Simulation summary

- NaNbO3 (R3m, No. 160), -0.75% (0001) biaxial strain: PBE+D3(BJ)-ATM+SOC mean atomic volume 12.4 A^3/atom [measured: unstrained NaNbO3 (Pbcm): volume 11.88 Å³/atom (diffraction)]